First-principles data

## Ir$_{4}$Si$_{10}$Y$_{5}$ in P4/mbm
r2SCAN meta-GGA results
magnetic moment: 0.00 μ_B/atom

## Ag$_{2}$KNbSe$_{4}$ in Ama2
r²SCAN+rVV10 results
volume: 29.0 Å³/atom

## BeAl2S4 in I-4, temperature: 300
Boltzmann equation in r²SCAN results
average lattice thermal conductivity at 300 K (r2SCAN): 23.86 W/mK
κ$_{lat}$ along the lowest-conductivity axis (T = 300 K, BTE, r²SCAN): 22.45 W/mK
κ$_{L}$,max/κ$_{L}$,min at 300 K (r2SCAN, BTE): 1.19
mean phonon Γ/ω (r2SCAN, 300 K): 0.5 %
coherence fraction κ$_{C}$/(κ$_{P}$ + κ$_{C}$) at 300 K from r2SCAN BTE calculations: 0.27 %

## Al$_{2}$Sr$_{3}$Zn$_{4}$ (401) in C2/m
DFT (PBEsol) results
surface energy γ: 0.77 J/m^2

## CuKS$_{4}$Y$_{2}$ in Cmcm
r2SCAN meta-GGA results
G-modulus: 35 GPa
Young's modulus: 87 GPa

## TlHClF in Ima2
HSE06 hybrid DFT results
theoretical band-gap energy: 3.78 eV

## spinel In$_{2}$MgO$_{4}$
r2SCAN meta-GGA results
r2SCAN high-frequency relative permittivity: 3.66

## breyite (CaSiO3) in P-1
G₀W₀@r²SCAN results
minimum vertical band gap from one-shot GW with spin-orbit coupling: 7.99 eV
lowest direct bandgap relative to the fundamental bandgap (one-shot GW with spin-orbit interaction): 0.00 eV

## NpO$_{6}$Ti$_{2}$ in C2/m
r²SCAN+U results
G-modulus: 71 GPa
Young's modulus: 186 GPa

## BaS$_{3}$ in Aea2
r²SCAN+rVV10 results
volume: 27.8 Å³/atom
experiment: BaS3 (P21212): volume = 24.16 Å³/atom (diffraction)

## BaSnSi3O9 in P-6c2
r²SCANh results
remark: without LO-TO splitting
ω$_{max}$(Γ): 1140 cm-1

## OSc$_{2}$Se$_{2}$ in C2/m
HSE06 hybrid DFT results
magnetic moment: 0.00 μ_B/atom